We ran PBEsol on rhombohedral InAlS3 (space group #161) (under biaxial strain of +2% in the (0001) plane) and found that its mean electron mass is 0.13 electron masses.

We ran HSE06 on rhombohedral LaYAl2O6 (space group #155) and found that its calculated band gap is 6.19 eV.

When a sheet of Ta2Te3Se is calculated with r²SCAN (remark: doubtful), the work function is 4.58 eV.

When tetragonal ordered In0.25Ga0.25Al0.5N (space group #111) is calculated with PBE, the mean electron mass is 0.20 electron masses.

We ran PBEsol on a two-dimensional crystal of ordered In0.5Ga0.5S (strained +1.5% along both in-plane axes) (remark: doubtful) and found that its ionization potential is 6.44 eV.

When tetragonal CoRuAl2 (space group #123) is calculated with r²SCAN (remark: doubtful: it includes the strain energy of another functional's geometry), the energy of formation is -0.62 eV per atom.

When rhombohedral ordered Ge0.2Si0.8 (space group #166) is calculated with GFN1-xTB (tight binding), the volume is 22.4 Å³ per atom.

When gamma-Fe2SiO4 (space group #227) (under biaxial strain of -3% in the (001) plane) is calculated with PBE (remark: doubtful), the energy relative to the unstrained cell is 19.75 meV/atom.

We ran PBE on orthorhombic LaCrGe2 (space group #63) and found that its net moment is 0.87 μB per atom.

When wurtzite GaP (space group P63mc) is calculated with PBEsol, the elastic constant C33 is 187.7 GPa, the elastic constant C44 is 42.29 GPa, the Poisson's ratio (Hill average) is 0.244, the Vickers hardness (empirical estimate) is 7.855 GPa, the longitudinal speed of sound in a polycrystal is 6.082 km/s and the transverse speed of sound in a polycrystal is 3.537 km/s. When GaP (F-43m) is measured, the Poisson's ratio is 0.31 (single crystal), the Knoop hardness is 8.34 GPa, the longitudinal speed of sound is 6.32 km/s (298 K) and the transverse speed of sound is 3.75 km/s.

We ran PBEsol on monoclinic Cr3Te4 (space group #12) (ferromagnetic) and found that its density of states within about 0.4 eV of the Fermi level is 0.475 states/eV per atom, its spin polarisation near the Fermi level is 39.41 % and its largest spin moment on one atom is 3.136 μB. As measured, Cr3Te4 (monoclinic, C2/m) has an ordered moment of 2.68 μB (single crystal, for Cr, 3 K, field-dependent magnetization M(H)).

We ran PBEsol+D3(BJ) on tetragonal NaBaIn2GaP4 (space group #111) (under uniaxial strain of -3% in the [001] direction) (remark: doubtful) and found that its density of states within about 0.2 eV of the Fermi level is 0.055 states/eV per atom.

When Hf2Nb3 (space group Fmmm) (-0.75% biaxial strain in the (100) plane) is calculated with LDA, the density of states within about 0.2 eV of the Fermi level is 1.597 states/eV per atom.

We ran PET-MAD-S 1.6 (machine-learned potential) on HfO2 (space group P42/nmc) and found that its energy relative to the P21/c structure is 46.02 meV/atom.

We ran PBEsol on orthorhombic ordered Ta0.25Nb0.75N (space group #25) and found that its lattice constant a is 2.953 Å, its lattice constant b is 11.22 Å, its lattice constant c is 5.116 Å, its density is 10.10 g/cm³ and its mean distance to the nearest neighbour is 2.190 Å.

When Cd3HgO4 (space group P4/mmm) (on the lattice of MnCd3O4) is calculated with PBE, the density of states within about 0.4 eV of the Fermi level is 0.087 states/eV per atom.

We ran PBEsol on ErNbO4 (space group I-4m2) (+1% biaxial strain in the (001) plane) and found that its net moment is 0.50 μB per atom.

We ran PBE+D3(BJ) on orthorhombic Au2FI (space group #38) and found that its volume is 21.3 Å³ per atom.

We ran PET-OMat-S (machine-learned potential) on orthorhombic CoNiAl2 (space group #47) and found that its energy relative to the P2/m order is 0.068 meV/atom.

We ran PBE on a two-dimensional crystal of MoReS2Se2 (strained +1.6% along both in-plane axes) and found that its density of states within about 0.2 eV of the Fermi level is 0.588 states/eV per atom, its energy relative to the unstrained cell is 4.400 meV/atom and its mean in-plane stress, positive in tension is 1.274 N/m.

When tetragonal HfNbCN (space group #123) (lattice parameters set to TiNbCN values) is calculated with PBEsol, the density of states within about 0.2 eV of the Fermi level is 0.304 states/eV per atom and the mean Fermi velocity is 8.956 10⁵ m/s.

When ScAl3O6 (space group P-3m1) (-3% biaxial strain in the (0001) plane) is calculated with PET-MAD-S 1.6 (machine-learned potential), the energy relative to the unstrained cell is 27.77 meV/atom and the mean in-plane stress, positive in tension is -16.29 GPa.

When monoclinic ordered Mg0.5Cd0.25Zn0.25O (space group #12) is calculated with CHGNet 0.3.0 (machine-learned potential), the volume is 10.9 Å³ per atom.

We ran rev-vdW-DF2 on hexagonal CaMnCo10 (space group #191) and found that its density of states within about 0.4 eV of the Fermi level is 1.334 states/eV per atom, its spin polarisation near the Fermi level is -68.21 % and its largest spin moment on one atom is 3.767 μB.

When orthorhombic ordered Hf0.75Ti0.25O2 (space group #71) is calculated with LDA, the lattice constant a is 6.215 Å, the lattice constant b is 6.651 Å, the lattice constant c is 6.654 Å, the density is 8.589 g/cm³ and the mean distance to the nearest neighbour is 1.987 Å.

When C54-TiSi2 (under biaxial strain of -1.5% in the (010) plane) is calculated with PBE, the density of states within about 0.2 eV of the Fermi level is 0.362 states/eV per atom, the energy relative to the unstrained cell is 9.021 meV/atom and the mean in-plane stress, positive in tension is -7.088 GPa.

When orthorhombic SiO2 (space group #70) (under uniaxial strain of +3.6% in the [001] direction) is calculated with r²SCAN, the calculated smallest direct gap is 6.205 eV. Measurements on unstrained SiO2 (P42/mnm) find an optical gap of 8.75 eV (single crystal, 290 K, optical absorption threshold).

When MgCu2-type ZrV2 (under biaxial strain of -1.2% in the (001) plane) is calculated with r²SCAN, the density is 6.502 g/cm³, the mean distance to the nearest neighbour is 2.712 Å, the shortest distance from Zr to its first shell of neighbours is 3.014 Å, the longest distance from Zr to its first shell of neighbours is 3.177 Å and the strain normal to the (001) plane is 2.574 %. Measurements on unstrained ZrV2 (Fd-3m) find a density of 6.4 g/cm³.

We ran PET-MAD-S 1.6 (machine-learned potential) on β-tin-type InSb (space group I-4m2) (-0.8% biaxial strain in the (001) plane) and found that its energy relative to the unstrained cell is 1.202 meV/atom and its mean in-plane stress, positive in tension is -0.881 GPa.

When Co2InSb (space group P21) is calculated with PBEsol (remark: doubtful: the average over energy may be far from the value at the Fermi level itself, and can even change the other way), the density of states within about 0.2 eV of the Fermi level is 0.603 states/eV per atom.

We ran MACE-MPA-0 (machine-learned potential) on InAlSb2 (space group R3m) (-0.75% biaxial strain in the (0001) plane) and found that its volume is 32.5 Å³ per atom.

We ran PBEsol on orthorhombic Mg3RuC4 (space group #71) and found that its energy of formation is 0.22 eV per atom.